compound, space group, case, method, remark, result, lab value
orthorhombic KAcF4, Pmn21, -, r²SCAN, -, crystal density 5.39 g/cm3; ΔE vs. competing phases 26 meV atom⁻¹; cohesive energy E_c 5.34 eV/atom, -
monoclinic CsVOS2, C2/m, -, GGA-PBE, -, crystal density 2.57 g/cm3; ΔE vs. competing phases 66 meV atom⁻¹; cohesive energy E_c 4.48 eV/atom, -
orthorhombic FeSI, I212121, -, r2SCAN+rVV10, -, mean atomic volume 30 Å³ per atom, -
Lu3O3(BO3), C2/m, -, r²SCAN, -, r2SCAN high-frequency relative permittivity 3.69, -
ThMn, P21/m, -, r²SCAN, -, crystal density 9.71 g/cm3; ΔE vs. competing phases 101 meV atom⁻¹; cohesive energy E_c 4.50 eV/atom; total DOS at the Fermi energy 0.97 per eV per atom, -
cubic Ba2RhNbO6, Fm-3m, -, r²SCAN, -, magnetization M 0.0 μB/atom, -
trigonal VW4C4N, P3m1, -, r²SCAN, -, magnetization M 0.0 μB/atom, -
monoclinic Hg2WO4, C2/c, -, HSE, -, calculated min. direct gap 2.87 eV, -
EuSO4, I-4, -, "r2SCAN+U, with Eu²⁺ and U = 5 eV", -, band gap calculated using r²SCAN+U with explicit 4f electrons 3.81 eV, -
orthorhombic LuHf2TaO8, Fmm2, -, r²SCAN, -, mean atomic volume 11 Å³ per atom, -
rhombohedral NaLi2MoF6, R3, "gap: HSE06, wavelength: 589, thickness: 500", "r2SCAN+U with independent particles and HSE06's gap, where absorption reaches 1 per μm", "by direct transitions alone, 0.87 eV above the indirect gap", absorption onset (α = 1 μm⁻¹) 5.46 eV, -
orthorhombic AlOI, Pca21, -, GGA-PBE, -, crystal density 3.76 g/cm3; ΔE vs. competing phases 58 meV atom⁻¹; cohesive energy E_c 4.52 eV/atom, -
PrP3O9, C2221, -, r2SCAN0, -, crystal density 3.56 g/cm3; ΔE vs. competing phases -13 meV atom⁻¹, -
orthorhombic Rb2Sr(O2)2, Ibam, -, DD-r2SCANH with spin-orbit coupling, -, DD-r2SCANH minimum direct gap minus fundamental gap 0.14 eV, -
RbCrCl3, C2/c, -, r²SCAN, -, crystal density 3.01 g/cm3; ΔE vs. competing phases 6 meV atom⁻¹; cohesive energy E_c 3.41 eV/atom, -
monoclinic HgCd3O4, C2, -, HSE, -, calculated energy gap 1.2 eV, -
orthorhombic NaSrRu4Ge4, F222, -, r²SCAN, -, formation energy per atom -0.4 eV/atom, -
hexagonal TiWGeC, P63mc, -, r²SCAN, -, crystal density 9.96 g/cm3; ΔE vs. competing phases 54 meV atom⁻¹; cohesive energy E_c 6.49 eV/atom; total DOS at the Fermi energy 0.28 per eV per atom, -
orthorhombic LiMnFeO3, C2221, -, r²SCAN, -, maximum on-site magnetic moment 3.80 μ_B; saturation magnetisation μ_0M_s 0.00 T; energy change from FM to the most stable non-FM ordering -384 meV per magnetic atom, -
orthorhombic MgSnN2, Pmc21, -, r2SCANh, -, calculated min. direct gap 2.10 eV; crystal density 5.16 g/cm3; ΔE vs. competing phases 5 meV atom⁻¹, "MgSnN2 (alloy, Fm-3m): band gap = 2.3 eV"
NaCuCl2, R-3m, -, r2SCAN+rVV10, -, magnetization M 0.0 μB/atom, -
trigonal U2WC3, P-3m1, -, r²SCAN, -, mean atomic volume 13 Å³ per atom, -
hexagonal Y3NiAl3Si2, P-62m, -, r²SCAN, -, calculated energy gap 0.0 eV, -
hexagonal BaRh3Pb5, P6/mmm, -, r²SCAN, -, mean atomic volume 27 Å³ per atom, -
orthorhombic Ca2AuSb, Pnma, -, HSE, -, calculated energy gap 0.0 eV, -
CuNi3O4, I4/mmm, -, r²SCAN, -, formation energy per atom -1.0 eV/atom, -
HgPdSe2, C2/m, -, r2SCAN+rVV10, -, frequency of the lowest Γ-point optical mode 49 cm-1; frequency of the highest optical mode at the Γ point (LO–TO splitting included) 241 cm-1, -
Tl2MnGeTe4, I-42m, -, GGA-PBE, -, maximum on-site magnetic moment 4.16 μ_B; saturation magnetisation μ_0M_s 0.00 T; energy change from FM to the most stable non-FM ordering -38 meV per magnetic atom, -
tetragonal Na2RaSb2, I4/mmm, -, r2SCAN+rVV10, -, magnetization M 0.0 μB/atom, -
tetragonal UNS, P4/nmm, -, r2SCAN+rVV10, -, mean atomic volume 16 Å³ per atom, -
cubic Hf2BN, Fd-3m, -, r²SCAN, -, calculated energy gap 0.0 eV, -
hexagonal La3FeSb5, P63/mcm, -, r²SCAN, -, maximum on-site magnetic moment 3.27 μ_B; saturation magnetisation μ_0M_s 0.00 T; Fermi-level spin polarization magnitude 0.0 %; energy change from FM to the most stable non-FM ordering -139.4 meV per magnetic atom, -